Calculated properties

We ran HSE06@PBE on Cs2O in R-3m (-3% biaxial strain in the (0001) plane) and found that its computed smallest direct gap is 2.382 eV. Experiment gives unstrained Cs2O (R-3m) a smallest direct gap of 2.2 eV (powder, 4.2 K, optical absorption).
When TiSi in Cmmm (+3% biaxial strain in the (001) plane) is calculated with DFT-r2SCAN (remark: without LO-TO splitting), the highest phonon wavenumber at q = 0 (without LO–TO splitting) is 357 1/cm.
We ran DFT-PBEsol on trigonal NbMoN2 in #164 (+1% isotropic strain within the (11-20) plane) and found that its volume is 10.3 Å3/atom.
When Na2SeO4 in Fddd (+2.4% uniaxial strain along [001], other dimensions held) is calculated with DFT-PBE, the computed smallest direct gap is 3.410 eV.
We ran GFN1-xTB (tight binding) on orthorhombic AlB7N8 in #25 (at 1 gigapascals) and found that its volume is 9.8 Å3/atom.
When tetragonal CdZnTe2 in #115 (+1.2% isotropic strain within the (110) plane) is calculated with PBE0@PBE, the computed smallest direct gap is 2.297 eV.
When Fe5Pt3Ni2 in P4/mmm (at 10 GPa) is calculated with TPSS, the net spin moment is 1.64 Bohr magnetons per atom.
We ran DFT-PBE on rhombohedral perovskite LaGaO3 ((0001) plane strained biaxially by +2.4%, remaining dimensions unchanged) and found that its strain energy is 16.00 meV/atom and its ⟨σ∥⟩ (tension positive) is 8.659 GPa.
We ran DFT-PBE on Mg3ZnO4 in P4/mmm (-3.6% uniaxial strain along [001]) and found that its computed VBM–CBM gap is 2.72 eV.
We ran HSE06@PBE on tetragonal TaO2F in #131 and found that its computed smallest direct gap is 4.394 eV. As measured, TaO2F (Pm-3m) has an optical gap of 4.1 eV (powder, diffuse reflectance).
When EuCo2P2 in I4/mmm is calculated with DFT-PBEsol, the ρ_calc is 7.880 g/cm³, the average nearest-neighbor distance ⟨dNN⟩ is 2.369 Å, the a-axis lattice constant is 3.806 Å, the unit-cell parameter c is 9.654 Å and the average distance from the Eu site to its 22 nearest neighbors is 3.216 Å. In experiments on it, a = 3.76, c = 11.337 Å (ThCr2Si2-type tetragonal, 300 K, powder XRD).
We ran DFT (LDA) on SiGe in P-6m2 and found that its GH is 57.63 GPa, its Hill-averaged Young's modulus is 141.1 GPa, its elastic modulus C11 is 169.7 GPa, its elastic modulus C12 is 54.34 GPa, its elastic modulus C13 is 30.03 GPa and its elastic modulus C33 is 200.3 GPa.
We ran PET-OMat-S (machine-learned potential) on InS in Fm-3m and found that its volume is 23.0 Å3/atom. In experiments on InS (Pnnm), the volume is 23.29 Å³/atom (diffraction).
When a two-dimensional structure of TaTiMo2Se8 is calculated with DFT-PBE, the D(E) averaged from about 0.2 eV below to about 0.2 eV above EF is 0.623 states/eV per atom.
We ran DFT-PBEsol on tetragonal TaNbRu2 in #123 and found that its formation energy is -0.25 eV/atom.
We ran GFN1-xTB (tight binding) on Ga3P2As in P-4m2 (+2.25% uniaxial strain along [100]) and found that its strain energy is 3.246 meV/atom and its uniaxial stress (tension positive) is 1.988 GPa.
When cubic Bi2Sn2O7 in #227 (lattice parameters set to Bi2Ru2O7 values) is calculated with DFT-r2SCAN, the average electron effective mass is 0.39 m_0.
When GaSb in P4/mmm (at 6 GPa) is calculated with DFT-PBE, the D(E) averaged from about 0.2 eV below to about 0.2 eV above EF is 0.454 states/eV per atom.
When Cd2TeSe in P-4m2 is calculated with HSE06@PBE, the computed smallest direct gap is 1.142 eV.
We ran GFN1-xTB (tight binding) on γ-CuBr in #216 (ε_[111] = +1%, uniaxial) and found that its volume is 24.6 Å3/atom. Experiment gives unstrained CuBr (F-43m) a volume of 23.03 Å³/atom (diffraction).
When PbCO3 in R3m is calculated with MACE-MPA-0 (machine-learned potential) (remark: without LO-TO splitting), the highest phonon wavenumber at q = 0 (without LO–TO splitting) is 1336 1/cm. Experimentally, PbCO3 (Pnma) has a highest zone-centre phonon of 1477 cm⁻¹ (298 K, Raman spectroscopy).
When hexagonal Y2SSe2 in #187 (-1% isotropic strain within the (0001) plane) is calculated with GW (G0W0@PBE), the computed VBM–CBM gap is 2.08 eV.
When cubic HgTe in #216 (at 2 gigapascals) is calculated with Stillinger-Weber (force field), the volume is 32.2 Å3/atom. In the lab, HgTe (F-43m) at ambient pressure shows a volume of 34.01 Å³/atom (diffraction).
We ran DFT-PBE on tetragonal RuWO5 in #107 (applied [100]–[001] shear of +0.75%) and found that its D(E) averaged from about 0.2 eV below to about 0.2 eV above EF is 0.718 states/eV per atom and its maximum local spin moment is 0.000 μ_B.